Calculated properties

formula & symmetry & functional & result & experiment \\
\hline
silver mercury chloride AgHgCl$_4$ & P2$_1$/c & r2SCAN+rVV10 & E$_{form}$ -0.69 eV atom⁻¹ & - \\
V-Co-Ga compound VCoGa & P6$_3$/mmc & DFT-r2SCAN & magnetization M 0.00 μB per atom & - \\
radium ytterbium niobium oxide Ra$_3$YbNb$_2$O$_9$ & P$\bar{3}$m1 & DFT-r2SCAN & E$_{form}$ -3.19 eV atom⁻¹ & - \\
Sr-Ni-Sn compound SrNiSn$_3$ & Pmn2$_1$ & DFT-r2SCAN & mean atomic volume 24.8 Å³ per atom & SrNiSn3 (I4mm): volume 24.44 Å³/atom (diffraction) \\